IrMn (P4/mmm) by LDA -> V/N 12.1 Å³ per atom [measured: volume 13.53 Å³/atom (diffraction)]
I3PbTl (Cmcm) by MACE-MPA-0 (machine-learned potential) -> V/N 43.8 Å³ per atom [measured: volume 40.81 Å³/atom (diffraction)]
TiVGe4 (F222) by SevenNet-l3i5 (machine-learned potential) -> V/N 15.5 Å³ per atom
ordered Ta0.6Nb0.4C (Immm) by PET-MAD-S 1.6 (machine-learned potential) -> V/N 11.2 Å³ per atom
O2Si (Cc) by non-SCC DFTB (tight binding) -> V/N 14.3 Å³ per atom [measured: volume 14.74 Å³/atom (diffraction)]
BrPPbZr (Pmn2_1) by optB88-vdW -> V/N 26.6 Å³ per atom
bcc Cr by PBEsol -> V/N 11.1 Å³ per atom [measured: volume 11.99 Å³/atom (diffraction)]
ilmenite CdSnO3 (R-3) by LDA -> V/N 12.5 Å³ per atom
delta-NbNi3 by PBEsol -> V/N 11.9 Å³ per atom [measured: volume 12.32 Å³/atom (diffraction)]
InGaSbP (Cm) by PBEsol -> V/N 26.7 Å³ per atom
antifluorite K2Te by r²SCAN -> V/N 45.7 Å³ per atom [measured: volume 45.15 Å³/atom (diffraction)]
Sb2Se2Te (C2/m) by PBE+D3(BJ) -> V/N 27.9 Å³ per atom [measured: Sb2Se2Te (R3m): volume 28.79 Å³/atom (diffraction)]